DFT results

We ran r²SCAN on Lu₂Ir₅B₄ (Fmmm, No. 69) and found that its crystal density is 15.16 g/cm^3, its energy relative to competing phases is 0 meV/atom, its E_coh per atom is 7.06 eV/atom and its total density of states (TDOS) at EF is 0.28 per eV per atom.
We ran the study of a defect (r2SCAN, along one configuration coordinate) on In(Hf) in Hf₂(CN₂)N₂ (P3̄m1, No. 164) and found that its full width at half maximum of the defect emission at 300 K is 0.54 eV and its Huang–Rhys parameter S of the defect center is 15.6.
When M'-type YTaO₄ is calculated with r²SCAN, the mean atomic volume is 12.3 Å³/atom. Experiment gives it a volume of 12.22 Å³/atom (diffraction).
When a (112̄1)-oriented surface of NiPdP (P6̄2m, No. 189) (spin-unpolarized) is calculated with r²SCAN, the specific surface energy is 0.86 J/m^2.
We ran a fit to the RPA's screening (on r2SCAN's bands) on ScSbTe₃ (P2₁/m, No. 11) and found that its inverse screening length μ is 1.18 Å⁻¹.
When the (10-10) surface of Ta2Mn3Ru (P63/mmc) is calculated with r²SCAN, the E_vac − EF is 4.13 eV.
We ran r2SCAN+rVV10 on a (301)-oriented surface of AgInSiSe₄ (I4̄, No. 82) and found that its specific surface energy is 0.52 J/m^2.
When N on O's site in Cu2GeO3 (Cc) is calculated with the study of a defect (r2SCAN, against HSE06's band edges), the dopant defect formation energy with EF at the centre of the gap is 1.76 eV.
When CdZn4S5 (R3m) is calculated with r2SCAN+rVV10, the mean atomic volume is 20.4 Å³/atom.
We ran r²SCAN on Cu₄MnTe₄ (C2/m, No. 12) (remark: the magnetic order is undecided) and found that its total magnetic moment per atom is 0.46 μB/atom.
When Li₂CaO₂ (P3̄m1, No. 164) is calculated with HSE06, the total magnetic moment per atom is 0.00 μB/atom.
We ran r²SCAN on a (110)-oriented surface of GeSi₂₆C₂₇ (F4̄3m, No. 216) and found that its ionization energy is 5.59 eV.